With DFT (LDA), we obtain for fcc cobalt metal a net magnetization of 1.57 μB per atom. When it is measured, the saturation moment per atom is 1.7 μB (fcc, approximate value). With r2SCAN+rVV10, we obtain for spinel mercury thiochromite (-3% uniaxial strain along [001]) a net magnetization of 0.86 μB per atom. As measured, unstrained HgCr2S4 (spinel, Fd-3m) has a saturation moment per atom of 0.757 μB (4 K). With DFT-PBEsol, we obtain for Sr₂ZrRuO₆ (space group Pmm2, orthorhombic) (remark: doubtful: the run may have ended in a false, metastable or unconverged electronic or spin state) a net magnetization of 0.00 μB per atom. Calculations on IrCoAgAl (space group F4̄3m, cubic) with WC yield a net magnetization of 0.31 μB per atom. Calculations on FeCo₃ (space group Pmm2, orthorhombic) (+0.5% biaxial strain in the (001) plane) with DFT-PBEsol yield a net magnetization of 1.76 μB per atom. With PBE+U, we obtain for Bi2RuGaO6 (space group P4/mmm) (at 8 GPa) a net magnetization of 0.11 μB per atom. With DFT-r2SCAN, we obtain for NaFe₃O₂F₆ (space group P2₁/c, monoclinic) a net magnetization of 0.00 μB per atom. With DFT (LDA), we obtain for Fe₅Co₃B₄ (space group Cm, monoclinic) (-2.4% biaxial strain in the (010) plane) (remark: doubtful) a net magnetization of 0.75 μB per atom. With WC, we obtain for CdCuGeSiO₆ (space group R3, rhombohedral) a net magnetization of 0.10 μB per atom. Calculations on EuZrC₄ (space group C2/m, monoclinic) with PBE+U yield a net magnetization of 1.13 μB per atom. With revPBE, we obtain for CoAg₂ (space group P3̄m1, trigonal) (remark: not the ground state) a net magnetization of 0.57 μB per atom. Calculations on spinel copper thiochromite with DFT (LDA) yield a net magnetization of 0.72 μB per atom. Experiment gives it a saturation moment per atom of 0.71 μB (spinel, approximate value). With DFT-PBE, we obtain for Sr2MnPtO6 (space group P4/mmm) a net magnetization of 0.32 μB per atom. With DFT-PBEsol, we obtain for L10 PdFe a net magnetization of 1.62 μB per atom. As measured, PdFe (alloy, Fm-3m) has a saturation moment per atom of 1.685 μB (magnetic induction). With LAK, we obtain for CrNbCSi (space group R3m, rhombohedral) a net magnetization of 0.52 μB per atom. With DFT-PBE, we obtain for MnAgAl4 (space group I4/mmm) a net magnetization of 0.19 μB per atom. With PW91, we obtain for Co₃Pd (space group P6̄m2, hexagonal) a net magnetization of 1.38 μB per atom. Calculations on RuFe₂Ni (space group P4/mmm, tetragonal) (+3% uniaxial strain along [001]) with RPBE yield a net magnetization of 1.42 μB per atom. With DFT-PBE, we obtain for BeMn2S2Se (space group P3m1) (remark: not the ground state) a net magnetization of 1.63 μB per atom. With DFT-PBE, we obtain for CoAu3AgCd3 (space group P4mm) (-2.4% uniaxial strain along [001]) a net magnetization of 0.19 μB per atom. Calculations on MnSnTa₂O₈ (space group C2/m, monoclinic) (+1.6% biaxial strain in the (100) plane) with DFT-PBE yield a net magnetization of 0.42 μB per atom. Calculations on Mg3FeCoO6 (space group R-3c) with PBE+U yield a net magnetization of 0.46 μB per atom. With DFT-PBE, we obtain for MnVO4 (space group Pmn21) (+2.25% shear strain between [100] and [001]) a net magnetization of 0.67 μB per atom. Calculations on Mo₂RhPtAl₄ (space group R3̄m, rhombohedral) (at 12 GPa) with DFT-PBE (remark: doubtful) yield a net magnetization of 0.13 μB per atom. With DFT-PBEsol, we obtain for Mn2PtNi5 (space group Pmmm) a net magnetization of 1.13 μB per atom. Calculations on KCaCrO₃ (space group Cmce, orthorhombic) with DFT-r2SCAN yield a net magnetization of 0.00 μB per atom. With PBE+U, we obtain for Li₆MnO₅ (space group I4mm, tetragonal) a net magnetization of 0.25 μB per atom. With vdW-DF, we obtain for MnFePd₆ (space group P4/mmm, tetragonal) a net magnetization of 1.09 μB per atom. Calculations on brucite-type H₂NiO₂ with DFT (LDA) yield a net magnetization of 0.40 μB per atom. With WC, we obtain for AgNiF₄ (space group Cmmm, orthorhombic) a net magnetization of 0.19 μB per atom. With DFT-PBE, we obtain for iron diantimonide (space group I4/mcm, tetragonal) (+1% uniaxial strain along [001]) a net magnetization of 0.00 μB per atom. With DFT-PBEsol, we obtain for manganese disulphide (space group Pa3̄, cubic) (-2.25% uniaxial strain along [111], other dimensions held) a net magnetization of 0.33 μB per atom.